Simulation summary

crystal & symmetry & system & experimental value & method & remark & result \\
\hline
Sn2C3Si3 & Cm & +2.25% uniaxial strain along [001] & - & DFT-LDA & - & volume 14.8 Å³/atom \\
In4P2AsSb & P-4m2 & - & - & GFN1-xTB (tight binding) & without LO-TO splitting & highest zone-center phonon frequency 333 cm-1 \\
HfZrO4 & Pc & +0.5% biaxial strain in the (100) plane & - & SevenNet-l3i5 (machine-learned potential) & - & volume 11.6 Å³/atom \\
rock-salt niobium monocarbide & No. 225 & pressurized to 3 GPa & NbC (Fm-3m) at ambient pressure: volume = 11.16 Å³/atom (diffraction) & CHGNet 0.3.0 (machine-learned potential) & - & volume 11.3 Å³/atom \\
Ru-Ni-Ga compound RuNi$_{2}$Ga & No. 225 & pressurized to 4 GPa & - & PET-OMat-S (machine-learned potential) & - & volume 12.2 Å³/atom \\
La-Fe-Cu-Cd compound La$_{2}$FeCu$_{6}$Cd$_{3}$ & No. 10 & - & - & DFT (PBE) & - & lattice constant a 5.337 Å; lattice constant b 4.303 Å; lattice constant c 9.783 Å; β of the conventional cell 92.40 ° \\
GeSiO4 & I-4m2 & on the lattice of ZrSiO4 & - & DFT (PBEsol) & - & calculated smallest direct gap 1.701 eV \\
strontium calcium fluoride SrCa$_{2}$F$_{6}$ & No. 164 & (0001) plane strained biaxially by -3.6% & - & GW (G₀W₀@PBE) & - & calculated smallest direct gap 10.80 eV \\
Cu2InGaSe4 & I-4 & - & - & rSCAN & doubtful: it includes the strain energy of another functional's geometry & formation energy -0.56 eV/atom \\
rock-salt MgS & Fm-3m & -1% uniaxial strain along [001] & - & SevenNet-l3i5 (machine-learned potential) & - & energy relative to the unstrained cell 0.559 meV/atom; uniaxial stress, positive in tension -1.014 GPa \\
cadmium nickel bromide CdNi$_{2}$Br$_{6}$ & - & sheet & - & DFT (PBEsol) & - & net magnetic moment 0.44 μB/atom \\
GeSi$_{5}$ & No. 12 & under uniaxial strain of +1% in the [010] direction & - & GFN1-xTB (tight binding) & - & volume 22.5 Å³/atom \\
SiP$_{2}$O$_{7}$ (silicon pyrophosphate) & No. 14 & - & - & MACE-MPA-0+D3(BJ) (machine-learned potential) & - & formation energy -2.47 eV/atom \\
ordered Ba$_{0.5}$Ca$_{0.5}$TiO$_{3}$ & No. 6 & pressurized to 4 GPa & - & DFT (PBEsol) & - & longest distance from Ti to its first shell of neighbours 2.056 Å; change in volume -2.550 % \\
cubic perovskite BTO & - & shear strain of +5.4% between the [001] and [110] directions & unstrained BaTiO3 (P4mm): electron mass = 6.5 m_e & MS2 & - & mean electron effective mass 0.60 m_e \\
Ga2SSeTe & - & sheet & - & DFT (PBEsol) & - & density of states within about 0.2 eV of the Fermi level 0.251 states/eV per atom \\
TiSSe & No. 12 & - & - & PBE+D3(BJ) & - & calculated band gap 0.00 eV \\
hafnium zirconium titanium telluride HfZrTiTe$_{6}$ & No. 156 & - & - & PBE+D3(BJ) & - & density of states within about 0.2 eV of the Fermi level 0.380 states/eV per atom \\
Si3GeN4SeO & P1 & +0.75% biaxial strain in the (100) plane & - & r2SCAN meta-GGA & - & lattice constant a 4.875 Å; lattice constant b 5.571 Å; lattice constant c 5.595 Å; density 3.875 g/cm³; mean distance to the nearest neighbour 1.770 Å; shortest distance from Se to its first shell of neighbours 2.241 Å \\
Zr$_{3}$SiC$_{4}$ & No. 215 & - & - & SevenNet-l3i5 (machine-learned potential) & - & lowest optical phonon at the zone centre (negative if imaginary) 148.7 cm⁻¹ \\
ordered MnS$_{0.5}$Se$_{0.5}$ & No. 166 & +4.5% (0001) biaxial strain, out-of-plane dimension fixed & - & DFT (PBEsol) & - & lowest optical phonon at the zone centre (negative if imaginary) 73.58 cm⁻¹ \\
gamma-CuTi-type ZrAg & - & (100) plane strained biaxially by -1% & - & r2SCAN meta-GGA & - & density of states within about 0.2 eV of the Fermi level 0.540 states/eV per atom; mean Fermi velocity 5.001 10⁵ m/s; energy relative to the unstrained cell 1.839 meV/atom; mean in-plane stress, positive in tension -1.466 GPa \\
Ca-Ga compound CaGa$_{2}$ & No. 194 & - & - & optB88-vdW & - & volume 21.7 Å³/atom \\
Ni-Zn compound NiZn & No. 166 & relaxed from the CuPt structure type & - & DFT (PBE) & - & density 8.430 g/cm³; mean distance to the nearest neighbour 2.531 Å; lattice constant a 2.644 Å; lattice constant c 12.11 Å; shortest distance from Ni to another atom 2.531 Å \\